First-principles data

Compound  Space group  System  Functional  Remark  Result  expt.
orthorhombic Fe-Co-Pt-Ni compound FeCoPtNi  Pmmm  -  EAM (force field)  -  average volume per atom 11.7 Å^3/atom  -
tetragonal potassium barium indium phosphide (KBaInP<sub>2</sub>)  P-4m2  -  PET-OMAD-S (machine-learned potential)  -  softest optical mode frequency at q = 0 (negative if unstable) -57.80 cm^-1  -
monoclinic Bi<sub>3</sub>SbSeTe<sub>5</sub>  Cm  +1% (100) biaxial strain  GFN1-xTB (tight binding)  -  average volume per atom 29.7 Å^3/atom  -
orthorhombic Ag-Cu-Sn compound Ag<sub>3</sub>Cu<sub>3</sub>Sn<sub>2</sub>  Amm2  -2% (010) biaxial strain  DFT-PBE  -  DOS near E<sub>F</sub> (about ±0.2 eV) 0.294 states/eV per atom; mean in-plane stress σ<sub>∥</sub> (positive = tensile) -1.887 GPa  -
tetragonal sodium mercury iodide (Na<sub>2</sub>HgI<sub>4</sub>)  I-4  -1% (001) biaxial strain  PET-OMat-S (machine-learned potential)  -  energy difference ΔE with respect to the unstrained lattice 0.232 meV per atom; mean in-plane stress σ<sub>∥</sub> (positive = tensile) -0.082 GPa  -
trigonal ordered Sn<sub>0.5</sub>Si<sub>0.5</sub>O<sub>2</sub>  P-3m1  -  DFT-r2SCAN  -  ΔE<sub>f</sub> -1.99 eV atom⁻¹  -
monoclinic platinum nickel tin silicide (PtNi<sub>3</sub>Sn<sub>2</sub>Si<sub>2</sub>)  Pm  -  SevenNet-l3i5 (machine-learned potential)  -  average volume per atom 15.2 Å^3/atom  -
cubic cobalt indium nitride (Co<sub>3</sub>InN)  Pm-3m  -  rSCAN  -  net magnetic moment μ 0.65 Bohr magnetons per atom  -
tetragonal tungsten trioxide  P-42<sub>1</sub>m  -0.75% (001) biaxial strain  DFT-PBE  -  energy difference ΔE with respect to the unstrained lattice 1.074 meV per atom; mean in-plane stress σ<sub>∥</sub> (positive = tensile) -1.575 GPa  -
CdCoS₂  R3m, No. 160  -  PET-OMat-S (machine-learned potential)  -  second-order elastic constant C<sub>44</sub> 17.02 GPa; isotropic Poisson ratio (VRH) 0.366; longitudinal wave velocity of the polycrystalline aggregate 4.574 km s⁻¹; shear sound speed (polycrystalline) 2.101 km s⁻¹; Debye temperature from elastic wave velocities 252.3 K  -
monoclinic ZrTi<sub>3</sub>Si<sub>2</sub>Ge<sub>2</sub>  Pm  -1.5% (001) biaxial strain  DFT-r2SCAN  -  theoretical bandgap 0.00 eV  -
CuPt-type GaAs<sub>0.5</sub>Sb<sub>0.5</sub>  -  using the Al<sub>2</sub>AsSb cell parameters  PET-OMat-S (machine-learned potential)  without LO-TO splitting  maximum zone-center phonon frequency (no LO-TO splitting) 240 cm^-1  -
monoclinic potassium titanium manganese oxide (K<sub>6</sub>TiMnO<sub>7</sub>)  Pc  -  PBE+U  -  net magnetic moment μ 0.20 Bohr magnetons per atom  -
rutile hafnium oxide  -  uniaxially strained by +3% along [110], zero transverse strain  HSE06@PBE  -  theoretical bandgap 5.72 eV  unstrained HfO2 (P21/c): band gap = 5.9 eV
cubic Ni-Sc compound NiSc  Pm-3m  -1.5% (001) biaxial strain  MACE-MPA-0 (machine-learned potential)  -  average volume per atom 15.7 Å^3/atom  unstrained NiSc (Pm-3m): volume = 15.94 Å³/atom (diffraction)
orthorhombic silver copper germanide (Ag<sub>5</sub>CuGe<sub>2</sub>)  Pmm2  -  DFT-PBE  doubtful: it includes the strain energy of another functional's geometry  ΔE<sub>f</sub> 0.12 eV atom⁻¹  -
Mg2HgZnO4  P4mm  -  DFT-PBE  -  ΔE<sub>f</sub> -1.62 eV atom⁻¹  -
hexagonal cadmium bismuth chloride (Cd<sub>2</sub>BiCl)  P-6m2  -  DFT-r2SCAN  -  DOS near E<sub>F</sub> (about ±0.2 eV) 0.231 states/eV per atom; mean magnitude of the group velocity on the Fermi surface 4.733 10⁵ m/s  -
monoclinic ordered Cd<sub>0.75</sub>Zn<sub>0.25</sub>S  Cm  -  HSE06@PBE  -  theoretical lowest direct bandgap 2.143 eV  -
tetragonal zinc vanadium oxide (ZnV<sub>2</sub>O<sub>4</sub>)  I4<sub>1</sub>/amd  uniaxially strained by +2.4% along [110], zero transverse strain  DFT-PBE  -  DOS near E<sub>F</sub> (about ±0.4 eV) 0.660 states/eV per atom; max. atomic spin moment m<sub>s</sub> 1.358 μB; energy difference ΔE with respect to the unstrained lattice 4.198 meV per atom; uniaxial stress (+ tensile, − compressive) 5.760 GPa  unstrained ZnV2O4 (I41/amd): ordered moment = 0.65 μB (for V, 1.8 K, neutron powder diffraction)
orthorhombic zirconia  Pbcn  using the TiO<sub>2</sub> cell parameters  GLLB-SC  -  electron band mass 1.63 m_e  -
orthorhombic ordered NbAs<sub>0.25</sub>P<sub>0.75</sub>  Pmm2  +1% (001) biaxial strain  DFT-r2SCAN  -  average volume per atom 16.5 Å^3/atom  -
orthorhombic Tl<sub>2</sub>CoGe<sub>2</sub>O<sub>6</sub>  C222<sub>1</sub>  -  PBE+U  -  net magnetic moment μ 0.27 Bohr magnetons per atom  -
rhombohedral bismuth ferrite  R3c  uniaxial strain ε = +2% along [0001]  MACE-MPA-0 (machine-learned potential)  -  energy difference ΔE with respect to the unstrained lattice 1.920 meV per atom; uniaxial stress (+ tensile, − compressive) 2.406 GPa  -